{"formula": "In2SrO4", "sg": "Pnma, no. 62", "case": "-2% biaxial strain in the (010) plane", "xc": "PBEsol", "total (electronic + ionic) dielectric constant": 13.8, "observed": "unstrained In2SrO4 (Pnma): static permittivity 11.2 (polycrystal, infrared reflectivity)"}
{"formula": "Ca2SF2", "sg": "I4/mmm, no. 139", "xc": "r²SCAN", "total (electronic + ionic) dielectric constant": 15.9}
{"formula": "Cs2SeCl4Br2", "sg": "I4/mmm, no. 139", "case": "+1.5% biaxial strain in the (001) plane", "xc": "PBEsol", "total (electronic + ionic) dielectric constant": 7.8}
{"formula": "NaAgF2", "sg": "P21/m", "case": "+2% uniaxial strain along [100]", "xc": "PBEsol", "remark": "doubtful", "total (electronic + ionic) dielectric constant": 10.6}
{"formula": "LaSeO3H", "sg": "P21/m, no. 11", "xc": "r2SCAN+D4", "total (electronic + ionic) dielectric constant": 9.6}
{"formula": "AuKC2", "sg": "P4/mmm, no. 123", "xc": "PBEsol", "total (electronic + ionic) dielectric constant": 8.1}
{"formula": "Sc2Se2O6ClF", "sg": "Pm, no. 6", "xc": "r²SCAN", "total (electronic + ionic) dielectric constant": 8.5}
{"formula": "Zn4HgS5", "sg": "I-4, no. 82", "case": "-0.8% biaxial strain in the (001) plane", "xc": "r²SCAN", "total (electronic + ionic) dielectric constant": 10.2}
{"formula": "PtSrSeO6", "sg": "P312, no. 149", "case": "on the lattice of SrPtWO6", "xc": "r2SCAN+D3(BJ)-ATM", "total (electronic + ionic) dielectric constant": 10.6}
{"formula": "CaSrSe6", "sg": "P-4, no. 81", "case": "on the lattice of SrCaS6", "xc": "r²SCAN", "total (electronic + ionic) dielectric constant": 17.7}
{"formula": "Na2HOBr", "sg": "P21/m", "xc": "PBEsol", "total (electronic + ionic) dielectric constant": 7.3}
{"formula": "Ba2CaS3", "sg": "Immm", "case": "on the lattice of Ba2SrS3", "xc": "PBEsol", "total (electronic + ionic) dielectric constant": 30.4}